Calculated properties

[DFT-LDA] MnP-type NiSi (space group Pnma), (001) surface, 14.1 Å film: computed band gap = 0.00 eV [experiment: bulk NiSi (Pnma): band gap = 0 eV (metallic, no gap)]
[r2SCAN meta-GGA] Zr2CS MAX phase (space group P63/mmc), (11-20) surface, 5.1 Å film: computed band gap = 0.00 eV [experiment: bulk Zr2CS (211 MAX phase, hexagonal, P63/mmc): band gap = 0 eV (metallic, no gap)]
[PBEsol+D3] (110)-oriented elpasolite cesium sodium indium chloride surface, 7.4 Å thick film: computed band gap = 3.15 eV [experiment: bulk Cs2NaInCl6 (Fm-3m): optical gap = 4.9 eV (powder, UV-vis absorption)]
[HSE06@PBE] Br12 Cs4 Pb3 Sn1 (space group Im3̄m, #229): computed band gap = 1.77 eV
[DFT (PBEsol)] CoCu2 (space group I4/mmm): computed band gap = 0.00 eV
[AM05] (112̄0)-oriented Ca2 I1 P1 surface (space group R3̄m, #166), 8.6 Å thick film: computed band gap = 1.69 eV
[TPSS] Al4In2WO12 (space group P1): computed band gap = 2.87 eV
[HSE06 hybrid DFT] Mo1 S2 Te2 W1 (space group Cm, #8): computed band gap = 0.90 eV
[HSE06 hybrid DFT] Cd2Zn3S3Se2 (space group R3m), (11-20) surface, 8.0 Å film: computed band gap = 3.08 eV
[PBEsol+SOC] chalcopyrite MgSnP₂: computed band gap = 1.10 eV
[revPBE] Ge1 N2 O1 Si1 (space group Cc, #9): computed band gap = 4.07 eV
[HSE06@PBE] (101)-oriented thallium gallium telluride surface (space group I4/mcm, #140), 10.5 Å thick film: computed band gap = 0.91 eV [experiment: bulk TlGaTe2 (I4/mcm): band gap = 0.84 eV (thermal gap from electrical transport)]
[DFT (PBEsol)] Nb1 O6 Ta2 W1 (space group Cm, #8): computed band gap = 0.00 eV
[PBE+D3] antimony selenide (space group Pnma, #62), 2D form, 1L nanosheet: computed band gap = 0.81 eV [experiment: bulk Sb2Se3 (Pnma): band gap = 1.18 eV (298 K)]
[DFT (PBEsol)] (001)-oriented lead surface (space group Fm3̄m, #225), 12.3 Å thick film: computed band gap = 0.00 eV [experiment: bulk Pb (Fm-3m): band gap = 0 eV (a metal, no gap)]
[DFT-LDA] Br3 N3 Pd1 Ta2 (space group Cm, #8): computed band gap = 0.52 eV
[DFT (PBEsol)] ilmenite cadmium titanate: computed band gap = 3.03 eV [experiment: CdTiO3 (R-3): band gap = 4.0 eV (film, 151.04 nm, UV-Vis transmission)]
[HSE06 hybrid DFT] (112̄0)-oriented Al1 As2 In2 Sb1 surface (space group P3m1, #156), 8.7 Å thick film: computed band gap = 1.63 eV
[mBJ] fluorite-type magnesium fluoride: computed band gap = 10.15 eV [experiment: MgF2 (P42/mnm): band gap = 12.4 eV (reflectance)]
[HSE06@PBE] Al2 As1 Ga1 P2 (space group Imm2, #44): computed band gap = 2.11 eV
[HSE06@PBE] (110)-oriented La1 O1 S1 surface (space group Cmce, #64), 8.0 Å thick film: computed band gap = 2.98 eV [experiment: La1 O1 S1 (Cmce): optical gap = 2.56 eV (the onset of absorption within the sulphur pairs, at an unstated temperature, by diffuse reflectance, on a powder)]
[PBE0@PBE] Ge2TeSe (space group Pmc21), sheet, 1 layer: computed band gap = 1.80 eV
[HSE06 hybrid DFT] (111)-oriented dibarium silicide surface (space group Fm3̄m, #225), 18.5 Å thick film (remark: doubtful: the step to a band edge, which was taken from another method's bands, may not hold here): computed band gap = 0.54 eV
[PBE+D3(BJ)] Mo2SeS3 (space group Cm): computed band gap = 0.77 eV [experiment: Mo2SeS3 (alloy, P63/mmc): optical gap = 1.79 eV (1 layer, photoluminescence)]